rVV10 run on Mn2AsBr [P3m1], at a pressure of 4 GPa finished: length of lattice vector a = 3.756 angstrom, c-axis length = 6.662 angstrom, calculated density = 5.399 g/cm³, mean nearest-neighbor separation = 2.474 angstrom
PBE run on Ti3Ba3O8 [C2/m] finished: length of lattice vector a = 10.09 angstrom, b-axis lattice constant = 5.682 angstrom, c-axis length = 7.030 angstrom, calculated density = 5.636 g/cm³, mean nearest-neighbor separation = 2.153 angstrom, conventional-cell β = 91.85 degrees
PBEsol run on NaLiTe2 [P63/mmc], -0.75% biaxial strain in the (0001) plane finished: length of lattice vector a = 4.739 angstrom, c-axis length = 11.13 angstrom, calculated density = 4.376 g/cm³, mean nearest-neighbor separation = 2.983 angstrom, minimum distance from Li to its nearest neighbors = 3.044 angstrom, longest Li bond length in the first coordination shell = 3.044 angstrom
PBE+D3(BJ) run on AlTaSe4 [P-6m2], at 0.5 GPa finished: length of lattice vector a = 3.460 angstrom, c-axis length = 23.81 angstrom, calculated density = 7.046 g/cm³, mean nearest-neighbor separation = 2.570 angstrom, minimum distance from Ta to its nearest neighbors = 2.599 angstrom, longest Ta bond length in the first coordination shell = 2.606 angstrom
PBEsol run on InGa5N6 [Cm] finished: length of lattice vector a = 11.96 angstrom, b-axis lattice constant = 3.233 angstrom, c-axis length = 7.720 angstrom, calculated density = 6.316 g/cm³, mean nearest-neighbor separation = 1.957 angstrom, conventional-cell β = 105.3 degrees
PBEsol run on Ba2ZrS4 [I4/mmm] finished: length of lattice vector a = 4.934 angstrom, c-axis length = 15.66 angstrom, calculated density = 4.305 g/cm³, mean nearest-neighbor separation = 2.662 angstrom, minimum distance from Zr to its nearest neighbors = 2.467 angstrom, longest Zr bond length in the first coordination shell = 2.561 angstrom [measured: a = 4.854, c = 15.911 Å (single crystal, 100 K, single-crystal X-ray diffraction)]
r2SCAN run on In2AsSb [P3m1], at 1.5 GPa finished: length of lattice vector a = 4.426 angstrom, c-axis length = 7.298 angstrom, calculated density = 5.719 g/cm³, mean nearest-neighbor separation = 2.675 angstrom, minimum distance from As to its nearest neighbors = 2.631 angstrom, longest As bond length in the first coordination shell = 2.678 angstrom
PBE+D3(BJ) run on ReSnS2Se2 [P3m1], [11-20] axis strained uniaxially by -1% finished: length of lattice vector a = 3.497 angstrom, c-axis length = 11.93 angstrom, calculated density = 6.988 g/cm³, mean nearest-neighbor separation = 2.525 angstrom, minimum distance from Sn to its nearest neighbors = 2.552 angstrom, longest Sn bond length in the first coordination shell = 2.729 angstrom
PBEsol run on PbSi5 [P3m1], [0001] axis strained uniaxially by -2.4% finished: length of lattice vector a = 4.011 angstrom, c-axis length = 9.650 angstrom, calculated density = 4.293 g/cm³, mean nearest-neighbor separation = 2.375 angstrom, minimum distance from Si to its nearest neighbors = 2.311 angstrom, longest Si bond length in the first coordination shell = 2.612 angstrom
PBEsol run on ScGaAl2N4 [P3m1], P3m1 order with 40% unlike pairs finished: length of lattice vector a = 3.214 angstrom, c-axis length = 10.37 angstrom, calculated density = 4.024 g/cm³, mean nearest-neighbor separation = 1.926 angstrom
PBEsol run on In2CdSe4 [I-42m], biaxially strained by +1.2% in the (001) plane finished: length of lattice vector a = 5.841 angstrom, c-axis length = 11.61 angstrom, calculated density = 5.518 g/cm³, mean nearest-neighbor separation = 2.620 angstrom, minimum distance from In to its nearest neighbors = 2.615 angstrom, longest In bond length in the first coordination shell = 2.615 angstrom [measured: unstrained In2CdSe4 (tetragonal pseudocubic, P-42m): density 5.54 g/cm³]
PBE run on Ga2Co3Mn3 [R-3m] (remark: doubtful) finished: length of lattice vector a = 4.080 angstrom, c-axis length = 20.34 angstrom, calculated density = 8.173 g/cm³, mean nearest-neighbor separation = 2.484 angstrom, minimum distance from Co to its nearest neighbors = 2.467 angstrom, longest Co bond length in the first coordination shell = 2.523 angstrom